crystal  symmetry  system  functional  result  expt.
SmNiO3  R-3c  -  r2SCAN, harmonic  lowest optical phonon frequency ω$_{opt}$(Γ) in r2SCAN (< 0 if imaginary) -178 1/cm; max. phonon frequency at q = 0 (r2SCAN, without NAC) 609 1/cm; min. cell-doubling phonon freq. (r2SCAN, imaginary as negative) 67 1/cm; most negative vibrational frequency with the r2SCAN meta-GGA (0 if all frequencies are real) -178 1/cm; r²SCAN maximum phonon frequency ω$_{max}$ 618 1/cm  -
LiAlO2  P-4m2  element: Li  r2SCAN, harmonic  lowest optical phonon frequency ω$_{opt}$(Γ) in r2SCAN (< 0 if imaginary) 335 1/cm; max. phonon frequency at q = 0 (r2SCAN, without NAC) 723 1/cm; min. cell-doubling phonon freq. (r2SCAN, imaginary as negative) 143 1/cm; most negative vibrational frequency with the r2SCAN meta-GGA (0 if all frequencies are real) 0 1/cm; r²SCAN maximum phonon frequency ω$_{max}$ 909 1/cm; mean vibrational frequency from the r²SCAN functional 483 1/cm  -
orthorhombic Be$_7$SiN$_6$  Pmm2, no. 25  -  r2SCAN, harmonic  lowest optical phonon frequency ω$_{opt}$(Γ) in r2SCAN (< 0 if imaginary) 249 1/cm; max. phonon frequency at q = 0 (r2SCAN, without NAC) 1049 1/cm; min. cell-doubling phonon freq. (r2SCAN, imaginary as negative) 129 1/cm; most negative vibrational frequency with the r2SCAN meta-GGA (0 if all frequencies are real) 0 1/cm; r²SCAN maximum phonon frequency ω$_{max}$ 1085 1/cm; mean vibrational frequency from the r²SCAN functional 632 1/cm  -
TmAgTe2  P3m1  element: Te  r2SCAN+rVV10, harmonic  lowest optical phonon frequency ω$_{opt}$(Γ) in r2SCAN (< 0 if imaginary) 54 1/cm; max. phonon frequency at q = 0 (r2SCAN, without NAC) 163 1/cm; min. cell-doubling phonon freq. (r2SCAN, imaginary as negative) 14 1/cm; most negative vibrational frequency with the r2SCAN meta-GGA (0 if all frequencies are real) 0 1/cm; r²SCAN maximum phonon frequency ω$_{max}$ 175 1/cm; mean vibrational frequency from the r²SCAN functional 94 1/cm  -
rhombohedral BeInAsTe  R3m, no. 160  -  r2SCAN+rVV10, harmonic  lowest optical phonon frequency ω$_{opt}$(Γ) in r2SCAN (< 0 if imaginary) 54 1/cm; max. phonon frequency at q = 0 (r2SCAN, without NAC) 522 1/cm; min. cell-doubling phonon freq. (r2SCAN, imaginary as negative) 35 1/cm; most negative vibrational frequency with the r2SCAN meta-GGA (0 if all frequencies are real) 0 1/cm; r²SCAN maximum phonon frequency ω$_{max}$ 537 1/cm; mean vibrational frequency from the r²SCAN functional 206 1/cm  -
tetragonal ZnBe$_{15}$O$_{16}$  P$\bar{4}$m2, no. 115  at: X  r2SCAN, harmonic  lowest optical phonon frequency ω$_{opt}$(Γ) in r2SCAN (< 0 if imaginary) 70 1/cm; max. phonon frequency at q = 0 (r2SCAN, without NAC) 1089 1/cm; min. cell-doubling phonon freq. (r2SCAN, imaginary as negative) 37 1/cm; most negative vibrational frequency with the r2SCAN meta-GGA (0 if all frequencies are real) 0 1/cm; r²SCAN maximum phonon frequency ω$_{max}$ 1093 1/cm; mean vibrational frequency from the r²SCAN functional 609 1/cm  -
tetragonal Cs$_2$Tl$_8$Al$_{10}$HfGe$_9$O$_{40}$  P$\bar{4}$, no. 81  -  r2SCAN, harmonic  lowest optical phonon frequency ω$_{opt}$(Γ) in r2SCAN (< 0 if imaginary) 20 1/cm; max. phonon frequency at q = 0 (r2SCAN, without NAC) 963 1/cm; min. cell-doubling phonon freq. (r2SCAN, imaginary as negative) 14 1/cm; most negative vibrational frequency with the r2SCAN meta-GGA (0 if all frequencies are real) 0 1/cm; r²SCAN maximum phonon frequency ω$_{max}$ 963 1/cm; mean vibrational frequency from the r²SCAN functional 382 1/cm  -
tetragonal RuZn$_5$  I4/m, no. 87  element: Zn  r2SCAN, harmonic  lowest optical phonon frequency ω$_{opt}$(Γ) in r2SCAN (< 0 if imaginary) -59 1/cm; max. phonon frequency at q = 0 (r2SCAN, without NAC) 253 1/cm; min. cell-doubling phonon freq. (r2SCAN, imaginary as negative) -49 1/cm; most negative vibrational frequency with the r2SCAN meta-GGA (0 if all frequencies are real) -59 1/cm; r²SCAN maximum phonon frequency ω$_{max}$ 253 1/cm  -
cubic NiBe$_3$  Pm$\bar{3}$m, no. 221  element: Ni  r2SCAN, harmonic  lowest optical phonon frequency ω$_{opt}$(Γ) in r2SCAN (< 0 if imaginary) 386 1/cm; max. phonon frequency at q = 0 (r2SCAN, without NAC) 601 1/cm; min. cell-doubling phonon freq. (r2SCAN, imaginary as negative) 109 1/cm; most negative vibrational frequency with the r2SCAN meta-GGA (0 if all frequencies are real) 0 1/cm; r²SCAN maximum phonon frequency ω$_{max}$ 625 1/cm; mean vibrational frequency from the r²SCAN functional 407 1/cm  -
monazite-type CaSO$_4$  -  -  r2SCAN+rVV10, harmonic  lowest optical phonon frequency ω$_{opt}$(Γ) in r2SCAN (< 0 if imaginary) 57 1/cm; max. phonon frequency at q = 0 (r2SCAN, without NAC) 1244 1/cm; min. cell-doubling phonon freq. (r2SCAN, imaginary as negative) 42 1/cm; most negative vibrational frequency with the r2SCAN meta-GGA (0 if all frequencies are real) 0 1/cm; r²SCAN maximum phonon frequency ω$_{max}$ 1275 1/cm; mean vibrational frequency from the r²SCAN functional 490 1/cm  CaSO4 (Cmcm): highest zone-centre phonon 1160 cm⁻¹ (Raman)
monoclinic Co$_3$Mn$_{10}$N$_{13}$  C2/m, no. 12  -  r2SCAN, harmonic  lowest optical phonon frequency ω$_{opt}$(Γ) in r2SCAN (< 0 if imaginary) 86 1/cm; max. phonon frequency at q = 0 (r2SCAN, without NAC) 493 1/cm; min. cell-doubling phonon freq. (r2SCAN, imaginary as negative) 45 1/cm; most negative vibrational frequency with the r2SCAN meta-GGA (0 if all frequencies are real) 0 1/cm; r²SCAN maximum phonon frequency ω$_{max}$ 539 1/cm; mean vibrational frequency from the r²SCAN functional 322 1/cm  -
hexagonal IrBe  P$\bar{6}$m2, no. 187  -  r2SCAN, harmonic  lowest optical phonon frequency ω$_{opt}$(Γ) in r2SCAN (< 0 if imaginary) 372 1/cm; max. phonon frequency at q = 0 (r2SCAN, without NAC) 544 1/cm; min. cell-doubling phonon freq. (r2SCAN, imaginary as negative) 66 1/cm; most negative vibrational frequency with the r2SCAN meta-GGA (0 if all frequencies are real) 0 1/cm; r²SCAN maximum phonon frequency ω$_{max}$ 679 1/cm; mean vibrational frequency from the r²SCAN functional 285 1/cm  -
Zr2BeGeTe  P-6m2  element: Ge  r2SCAN+rVV10, harmonic  lowest optical phonon frequency ω$_{opt}$(Γ) in r2SCAN (< 0 if imaginary) 136 1/cm; max. phonon frequency at q = 0 (r2SCAN, without NAC) 602 1/cm; min. cell-doubling phonon freq. (r2SCAN, imaginary as negative) 84 1/cm; most negative vibrational frequency with the r2SCAN meta-GGA (0 if all frequencies are real) 0 1/cm; r²SCAN maximum phonon frequency ω$_{max}$ 636 1/cm; mean vibrational frequency from the r²SCAN functional 240 1/cm  -
tetragonal Na$_2$BaO  I4/mmm, no. 139  -  r2SCAN, harmonic  lowest optical phonon frequency ω$_{opt}$(Γ) in r2SCAN (< 0 if imaginary) 33 1/cm; max. phonon frequency at q = 0 (r2SCAN, without NAC) 302 1/cm; min. cell-doubling phonon freq. (r2SCAN, imaginary as negative) 10 1/cm; most negative vibrational frequency with the r2SCAN meta-GGA (0 if all frequencies are real) 0 1/cm; r²SCAN maximum phonon frequency ω$_{max}$ 376 1/cm; mean vibrational frequency from the r²SCAN functional 126 1/cm  -
tetragonal TaWN  P4/nmm, no. 129  -  r2SCAN, harmonic  lowest optical phonon frequency ω$_{opt}$(Γ) in r2SCAN (< 0 if imaginary) 113 1/cm; max. phonon frequency at q = 0 (r2SCAN, without NAC) 607 1/cm; min. cell-doubling phonon freq. (r2SCAN, imaginary as negative) 61 1/cm; most negative vibrational frequency with the r2SCAN meta-GGA (0 if all frequencies are real) 0 1/cm; r²SCAN maximum phonon frequency ω$_{max}$ 610 1/cm; mean vibrational frequency from the r²SCAN functional 288 1/cm  -
orthorhombic CsFe$_4$Te$_4$  Cmmm, no. 65  -  r2SCAN, harmonic  lowest optical phonon frequency ω$_{opt}$(Γ) in r2SCAN (< 0 if imaginary) -75 1/cm; max. phonon frequency at q = 0 (r2SCAN, without NAC) 251 1/cm; min. cell-doubling phonon freq. (r2SCAN, imaginary as negative) -80 1/cm; most negative vibrational frequency with the r2SCAN meta-GGA (0 if all frequencies are real) -80 1/cm; r²SCAN maximum phonon frequency ω$_{max}$ 251 1/cm  -
monoclinic Pb$_3$Bi$_2$Te$_6$  C2/m, no. 12  -  r2SCAN+rVV10, harmonic  lowest optical phonon frequency ω$_{opt}$(Γ) in r2SCAN (< 0 if imaginary) 23 1/cm; max. phonon frequency at q = 0 (r2SCAN, without NAC) 118 1/cm; min. cell-doubling phonon freq. (r2SCAN, imaginary as negative) 20 1/cm; r²SCAN maximum phonon frequency ω$_{max}$ 130 1/cm  -
rhombohedral CaZr$_2$O$_2$N$_2$  R$\bar{3}$m, no. 166  -  r2SCAN, harmonic  lowest optical phonon frequency ω$_{opt}$(Γ) in r2SCAN (< 0 if imaginary) 122 1/cm; max. phonon frequency at q = 0 (r2SCAN, without NAC) 765 1/cm; min. cell-doubling phonon freq. (r2SCAN, imaginary as negative) 58 1/cm; most negative vibrational frequency with the r2SCAN meta-GGA (0 if all frequencies are real) 0 1/cm; r²SCAN maximum phonon frequency ω$_{max}$ 775 1/cm; mean vibrational frequency from the r²SCAN functional 354 1/cm  -
orthorhombic Ti$_3$Ru$_2$OsP$_3$  Amm2, no. 38  -  r2SCAN+rVV10, harmonic  lowest optical phonon frequency ω$_{opt}$(Γ) in r2SCAN (< 0 if imaginary) 59 1/cm; max. phonon frequency at q = 0 (r2SCAN, without NAC) 416 1/cm; min. cell-doubling phonon freq. (r2SCAN, imaginary as negative) 37 1/cm; most negative vibrational frequency with the r2SCAN meta-GGA (0 if all frequencies are real) 0 1/cm; r²SCAN maximum phonon frequency ω$_{max}$ 440 1/cm; mean vibrational frequency from the r²SCAN functional 234 1/cm  -
tetragonal NaCuIn$_2$Te$_4$  I$\bar{4}$2m, no. 121  element: Cu  r2SCAN+rVV10, harmonic  lowest optical phonon frequency ω$_{opt}$(Γ) in r2SCAN (< 0 if imaginary) 34 1/cm; max. phonon frequency at q = 0 (r2SCAN, without NAC) 209 1/cm; min. cell-doubling phonon freq. (r2SCAN, imaginary as negative) 26 1/cm; most negative vibrational frequency with the r2SCAN meta-GGA (0 if all frequencies are real) 0 1/cm; r²SCAN maximum phonon frequency ω$_{max}$ 212 1/cm; mean vibrational frequency from the r²SCAN functional 116 1/cm  -
gamma-MoC  P$\bar{6}$m2, no. 187  -  r2SCAN, harmonic  lowest optical phonon frequency ω$_{opt}$(Γ) in r2SCAN (< 0 if imaginary) 514 1/cm; max. phonon frequency at q = 0 (r2SCAN, without NAC) 605 1/cm; min. cell-doubling phonon freq. (r2SCAN, imaginary as negative) 218 1/cm; most negative vibrational frequency with the r2SCAN meta-GGA (0 if all frequencies are real) 0 1/cm; r²SCAN maximum phonon frequency ω$_{max}$ 721 1/cm; mean vibrational frequency from the r²SCAN functional 436 1/cm  -
trigonal Tb$_{11}$CdAuGe$_8$Si$_3$O$_{42}$  P$\bar{3}$m1, no. 164  element: Ge  r2SCAN, harmonic  lowest optical phonon frequency ω$_{opt}$(Γ) in r2SCAN (< 0 if imaginary) 46 1/cm; max. phonon frequency at q = 0 (r2SCAN, without NAC) 833 1/cm; min. cell-doubling phonon freq. (r2SCAN, imaginary as negative) 36 1/cm; most negative vibrational frequency with the r2SCAN meta-GGA (0 if all frequencies are real) 0 1/cm; r²SCAN maximum phonon frequency ω$_{max}$ 848 1/cm; mean vibrational frequency from the r²SCAN functional 388 1/cm  -
rhombohedral TiMoC$_2$  R$\bar{3}$m, no. 166  -  r2SCAN, harmonic  lowest optical phonon frequency ω$_{opt}$(Γ) in r2SCAN (< 0 if imaginary) 137 1/cm; max. phonon frequency at q = 0 (r2SCAN, without NAC) 727 1/cm; min. cell-doubling phonon freq. (r2SCAN, imaginary as negative) -88 1/cm; most negative vibrational frequency with the r2SCAN meta-GGA (0 if all frequencies are real) -88 1/cm; r²SCAN maximum phonon frequency ω$_{max}$ 727 1/cm  -
tetragonal PdIBr  P4$_2$/n, no. 86  -  r2SCAN, harmonic  lowest optical phonon frequency ω$_{opt}$(Γ) in r2SCAN (< 0 if imaginary) -1 1/cm; max. phonon frequency at q = 0 (r2SCAN, without NAC) 238 1/cm; min. cell-doubling phonon freq. (r2SCAN, imaginary as negative) -12 1/cm; most negative vibrational frequency with the r2SCAN meta-GGA (0 if all frequencies are real) -12 1/cm; r²SCAN maximum phonon frequency ω$_{max}$ 240 1/cm  -
orthorhombic Zr$_2$Te  Pnma, no. 62  element: Te  r2SCAN, harmonic  lowest optical phonon frequency ω$_{opt}$(Γ) in r2SCAN (< 0 if imaginary) 41 1/cm; max. phonon frequency at q = 0 (r2SCAN, without NAC) 230 1/cm; min. cell-doubling phonon freq. (r2SCAN, imaginary as negative) 22 1/cm; most negative vibrational frequency with the r2SCAN meta-GGA (0 if all frequencies are real) 0 1/cm; r²SCAN maximum phonon frequency ω$_{max}$ 233 1/cm; mean vibrational frequency from the r²SCAN functional 147 1/cm  -
tetragonal ZnCoS$_2$  P$\bar{4}$m2, no. 115  -  harmonic phonons (r2SCAN, with PBEsol+U's Born charges)  lowest optical phonon frequency ω$_{opt}$(Γ) in r2SCAN (< 0 if imaginary) 104 1/cm; max. phonon frequency at q = 0 (r2SCAN, without NAC) 337 1/cm; min. cell-doubling phonon freq. (r2SCAN, imaginary as negative) 72 1/cm; most negative vibrational frequency with the r2SCAN meta-GGA (0 if all frequencies are real) 0 1/cm; r²SCAN maximum phonon frequency ω$_{max}$ 356 1/cm; mean vibrational frequency from the r²SCAN functional 224 1/cm  -
hexagonal YCuZn$_4$  P$\bar{6}$m2, no. 187  element: Zn  r2SCAN, harmonic  lowest optical phonon frequency ω$_{opt}$(Γ) in r2SCAN (< 0 if imaginary) 82 1/cm; max. phonon frequency at q = 0 (r2SCAN, without NAC) 254 1/cm; min. cell-doubling phonon freq. (r2SCAN, imaginary as negative) 56 1/cm; most negative vibrational frequency with the r2SCAN meta-GGA (0 if all frequencies are real) 0 1/cm; r²SCAN maximum phonon frequency ω$_{max}$ 279 1/cm; mean vibrational frequency from the r²SCAN functional 144 1/cm  -
tetragonal Ni$_4$BeSi  P4/mmm, no. 123  -  r2SCAN, harmonic  lowest optical phonon frequency ω$_{opt}$(Γ) in r2SCAN (< 0 if imaginary) 128 1/cm; max. phonon frequency at q = 0 (r2SCAN, without NAC) 536 1/cm; min. cell-doubling phonon freq. (r2SCAN, imaginary as negative) 55 1/cm; most negative vibrational frequency with the r2SCAN meta-GGA (0 if all frequencies are real) 0 1/cm; r²SCAN maximum phonon frequency ω$_{max}$ 547 1/cm; mean vibrational frequency from the r²SCAN functional 271 1/cm  -
cubic RaHfO$_3$  Pm$\bar{3}$m, no. 221  -  r2SCAN, harmonic  lowest optical phonon frequency ω$_{opt}$(Γ) in r2SCAN (< 0 if imaginary) 113 1/cm; max. phonon frequency at q = 0 (r2SCAN, without NAC) 475 1/cm; min. cell-doubling phonon freq. (r2SCAN, imaginary as negative) 77 1/cm; most negative vibrational frequency with the r2SCAN meta-GGA (0 if all frequencies are real) 0 1/cm; r²SCAN maximum phonon frequency ω$_{max}$ 776 1/cm; mean vibrational frequency from the r²SCAN functional 276 1/cm  -
triclinic Sn$_4$WO$_{11}$  P$\bar{1}$, no. 2  -  r2SCAN, harmonic  lowest optical phonon frequency ω$_{opt}$(Γ) in r2SCAN (< 0 if imaginary) 61 1/cm; max. phonon frequency at q = 0 (r2SCAN, without NAC) 943 1/cm; min. cell-doubling phonon freq. (r2SCAN, imaginary as negative) 31 1/cm; most negative vibrational frequency with the r2SCAN meta-GGA (0 if all frequencies are real) 0 1/cm; r²SCAN maximum phonon frequency ω$_{max}$ 961 1/cm; mean vibrational frequency from the r²SCAN functional 393 1/cm  -
ScPt2In2  P63/mmc  element: Sc  r2SCAN, harmonic  lowest optical phonon frequency ω$_{opt}$(Γ) in r2SCAN (< 0 if imaginary) 32 1/cm; max. phonon frequency at q = 0 (r2SCAN, without NAC) 161 1/cm; min. cell-doubling phonon freq. (r2SCAN, imaginary as negative) 19 1/cm; most negative vibrational frequency with the r2SCAN meta-GGA (0 if all frequencies are real) 0 1/cm; r²SCAN maximum phonon frequency ω$_{max}$ 181 1/cm; mean vibrational frequency from the r²SCAN functional 114 1/cm  -
TmSbTe  P4/nmm  element: Te  r2SCAN+rVV10, harmonic  lowest optical phonon frequency ω$_{opt}$(Γ) in r2SCAN (< 0 if imaginary) 31 1/cm; max. phonon frequency at q = 0 (r2SCAN, without NAC) 133 1/cm; min. cell-doubling phonon freq. (r2SCAN, imaginary as negative) 23 1/cm; most negative vibrational frequency with the r2SCAN meta-GGA (0 if all frequencies are real) 0 1/cm; r²SCAN maximum phonon frequency ω$_{max}$ 163 1/cm; mean vibrational frequency from the r²SCAN functional 104 1/cm  -